Ba2SrPbTe4 (space group Pmma) | r2SCAN+rVV10 | magnetization M: 0.00 μB/atom
Mg3Cd4SnTe8 (space group R3m) | r2SCAN+rVV10 | lowest Γ-point optical vibrational wavenumber: 22 1/cm | phonon ω_max: 282 1/cm
Li5Cr2V5O12 (space group P1) | r2SCAN+U | mean atomic volume: 8.9 Å^3/atom
Y2CS (space group R-3m) | hybrid DFT (HSE06) | ΔE_f: -1.46 eV atom⁻¹
Sc2Si2O7 (space group C2/m), temperature: 300 | Boltzmann equation in PET-MAD, on a structure that the potential relaxed and DFT didn't | proportion of lattice thermal conductivity due to interband phonon tunnelling at 300 K (Boltzmann transport, machine-learned interatomic potential): 4.00 % | MLIP-BTE ratio of four-phonon to total scattering for heat-conducting modes at T = 300 K: 9.0 % | MLIP-BTE mean free path Λ_50 at 50% thermal conductivity accumulation at 300 K: 42.7 nm | a-axis lattice thermal conductivity at 300 K (BTE, machine-learned potential): 10.89 W m-1 K-1 | phononic thermal conductivity κ_ph parallel to the crystallographic b axis at 300 K from the BTE with a machine learning potential (MLP): 9.38 W m-1 K-1 | phonon thermal conductivity along the c axis at 300 K from the BTE with an ML potential: 11.08 W m-1 K-1 [expt.: thermal conductivity 9.3 W/(m K) (polycrystal, 295 K, steady-state thermoreflectance)]
NiAsTe (space group P213) | DFT (r2SCAN) | incompressibility: 98 GPa
ZnBe2Se3 (space group Imm2), temperature: 300, grain: 20 | Boltzmann equation in r2SCAN+rVV10 | directionally averaged lattice thermal conductivity κ_L at 300 K from the r2SCAN phonon BTE: 24.79 W m-1 K-1 | minimum over directions of the lattice thermal conductivity κ_l at 300 K from r2SCAN Boltzmann transport: 21.04 W m-1 K-1 | ratio of maximum to minimum directional lattice thermal conductivity at 300 K from the Boltzmann transport equation with the r2SCAN functional: 1.43 | average phonon broadening relative to mode frequency at 300 K from the BTE with the r2SCAN functional: 0.49 % | off-diagonal share of the lattice thermal conductivity at 300 K from r2SCAN Boltzmann transport: 0.51 % | average lattice thermal conductivity at 300 K for a grain size of 20 nm (r2SCAN+rVV10): 4.8 W m-1 K-1
ZrTa3NbN6 (space group P6322), (10-12) surface | DFT (r2SCAN) | surface formation energy: 2.17 J/m^2
Ag2InAlTe4(101) surface (space group I-4) | r2SCAN+rVV10 | surface formation energy: 0.41 J/m^2
CuAs2 (space group P21/c), temperature: 600, bands: hse06, carriers: electrons, doping: 19 | AMSET without the carriers' screening of phonons (r2SCAN's bands fitted to HSE06's, with spin-orbit coupling) | ratio of POP to total scattering rate for electrons in the pristine crystal at T = 600 K: 52 % | electron POP scattering rate at 600 K (undoped crystal): 4.4 per ps | electron conductivity σ_n at 600 K (10¹⁹ electrons/cm³, AMSET): 459 S/cm | S (AMSET, n_e = 10¹⁹ cm⁻³, T = 600 K): -390 uV/K
HgBiSb (space group C2/m) | r2SCAN+rVV10 | ω_p,a: 3.07 eV | ω_p,b: 3.39 eV | ω_p (E ∥ c): 6.77 eV | free-carrier plasma frequency along the direction where it is highest: 6.77 eV
Ta2AgB3 (space group Pmmn) | r2SCAN+rVV10 | magnetization M: 0.00 μB/atom